Simulation summary

tetragonal TlS in I4/mcm was studied in r²SCAN, corrected for spin-orbit coupling, where its formation energy equals -0.28 eV/atom. Measurements on TlS (I4/mcm) find a formation enthalpy of -52.72 kJ/mol, or -0.2732 eV/atom (298 K).

Within BEEF-vdW, cubic BAs in F-43m (remark: without LO-TO splitting) is found to have a maximum zone-center phonon frequency (no LO-TO splitting) of 676 cm-1. In experiments on it, the highest zone-centre phonon is 698 cm⁻¹ (zinc blende, single crystal, 294 K, Raman spectroscopy).

Within HSE06, chiolite (Al3Na5F14) is found to have a calculated minimum direct energy gap of 9.03 eV.

Al2Mn3Si3O12 in Ia-3d, no. 230 was studied in PBE+D3 (remark: D3 may have made this false), where its calculated energy band gap equals 2.49 eV.